Within r²SCAN+SOC, hexagonal TaTe (P-6m2, No. 187) is found to have a volume of 21.4 Å^3/atom.
body-centered cubic Ru was studied in PET-OMAD-S (machine-learned potential), where its volume equals 13.7 Å^3/atom. In the lab, Ru (P63/mmc) shows a volume of 13.55 Å³/atom (diffraction).
Within r²SCAN+D3(BJ)-ATM, 6H-CdI₂ (P3m1, No. 156) is found to have a volume of 36.5 Å^3/atom. When CdI2 (R-3m) is measured, the volume is 35.47 Å³/atom (diffraction).
Within MACE-MPA-0 (machine-learned potential), tetragonal K₂PdH₂ (I4/mmm, No. 139) is found to have a volume of 21.4 Å^3/atom.
Within rev-vdW-DF2, rhombohedral PtS₂ (R-3m, No. 166) (-1.2% biaxial strain in the (0001) plane) is found to have a volume of 18.9 Å^3/atom. In the lab, unstrained PtS2 (P-3m1) shows a volume of 18.26 Å³/atom (diffraction).
Within r²SCAN, PdPt2Sb2 (R-3m) is found to have a volume of 19.9 Å^3/atom.
Within r²SCAN, rhombohedral GaN (R3m, No. 160) (+0.8% biaxial strain in the (0001) plane) is found to have a volume of 11.5 Å^3/atom. In the lab, unstrained GaN (P63mc) shows a volume of 11.52 Å³/atom (diffraction).
trigonal ZrPtS₂Se₂ (P-3m1, No. 164) was studied in HSE06+D3(BJ), where its volume equals 20.9 Å^3/atom.
tetragonal Ti₃Fe₂Zn (P4/mmm, No. 123) was studied in DFT-LDA, where its volume equals 12.8 Å^3/atom.
Within DFT-LDA, monoclinic MoVC (P2₁/m, No. 11) is found to have a volume of 11.2 Å^3/atom.
Within r²SCAN+rVV10, trigonal Ag₂TeI₆ (P-31m, No. 162) is found to have a volume of 35.9 Å^3/atom.
tetragonal AgCu₂I₄ (P-42m, No. 111) (-1.2% biaxial strain in the (001) plane) was studied in GFN1-xTB (tight binding), where its volume equals 32.9 Å^3/atom.